First-principles data

DFT (r2SCAN) gives the (001) face of Ag₃Sn₄ (C2/m, #12) (16.6 Å film) a surface energy per unit area of 0.60 J/m^2.
DFT (PBEsol) predicts that the (110) face of Ru₂Pt₂NiAl₅ (P4/mmm, #123) (4.3 Å film) has a surface energy per unit area of 1.99 J/m^2.
hybrid DFT (HSE06) gives FeRhPd (P4/nmm, #129) (remark: doubtful: it includes the strain energy of another functional's geometry) a heat of formation of -0.26 eV per atom.
DFT (PBEsol) gives the (101̄0) face of K₂HfH₆ (P6̄2m, #189) (16.3 Å film) an E_vac − E_CBM of 0.66 eV.
r2SCAN+SOC predicts that a neutral Ga-on-Y antisite in YGa₅Al (P4/mmm, #123) (28-atom cell, from the pure elements) has a formation enthalpy of 2.94 eV.
PBEsol+SOC predicts that the (110) face of FeCo₂Pt (P4mm, #99) (3.7 Å film) has a net magnetic moment μ of 1.75 Bohr magnetons per atom.
PBEsol+DMFT gives Ni₃CN (Cmcm, #63) a largest paramagnetic-state d-shell local moment at long times of 0.061 μB, a largest unscreened (instantaneous) d-shell local moment of 1.141 μB and a QP mass enhancement of 1.263.
hybrid DFT (HSE06) gives a neutral O vacancy in SrMnAsO6 (P312) (27-atom cell) a DOS near E_F (about ±0.4 eV) of 0.000 states/eV per atom, a total magnetic moment per cell of 8 μB and a maximum local spin moment of 2.719 μB.
r2SCAN+rVV10 gives the (010) face of Be₂ZnTe₃ (Cc, #9) (6.1 Å film) an IP of 5.57 eV.
DFT (r2SCAN) predicts that URuGa (P31m, #157) has a DOS near E_F (about ±0.4 eV) of 1.112 states/eV per atom, a spin polarization around the Fermi energy of 34.08 % and a maximum local spin moment of 1.968 μB.
DFT (r2SCAN) predicts that the (100) face of TaGeSb (P4/nmm, #129) (7.4 Å film) has a calculated band gap E_g of 0.00 eV.
OFR2 gives Ga incorporated on the Al sublattice (14-fold site) in PtNi₂Al₃ (P4/mmm, #123) (1 in 12) (remark: doubtful: it includes the strain energy of another functional's geometry) a ΔE_sub of 0.60 eV.
rev-vdW-DF2 predicts that a sheet of HgBr₂ (P3̄m1, #164) (3 layers) has a calculated band gap E_g of 1.58 eV. As measured, bulk HgBr2 (Cmc21) has a band gap of 3.6 eV (diffuse reflectance).
DFT (LDA) predicts that the (001) surface of YNiIn2 (Cmcm) (10.9 Å film) has a DOS near E_F (about ±0.2 eV) of 0.805 states/eV per atom.
DFT (r2SCAN) gives Hf₇Nb₁₂Mo₂W₇C₂₁ (P1, #1) (middle pair) a d_min(Mo–Mo) of 5.156 angstrom.
DFT (r2SCAN) gives ZrAuGa (F-43m) a volume of 20.5 Å3/atom.